Calculated properties

Experimentally, V2ZnO4 (Fd-3m) has a volume of 10.62 Å³/atom (diffraction). When tetragonal spinel V2ZnO4 is calculated with PET-OMat-S (machine-learned potential), the volume per atom is 11.2 Å³/atom. We ran DFT (PBEsol) on HfZnLaAs3 (space group P21/m) (uniaxial strain ∥ [001]: +2.4%) and found that its theoretical energy band gap is 0.00 eV. We ran r2SCAN+D3(BJ)-ATM on C10H4Br4N2 (space group Cc) (at 4 GPa) and found that its me* is 2.26 m_0. When Pb3Fe2Mn (space group Cmmm) is calculated with HSE06 hybrid DFT, the lowest q = 0 optical phonon frequency ν_opt (minus sign if imaginary) is 47.17 cm⁻¹.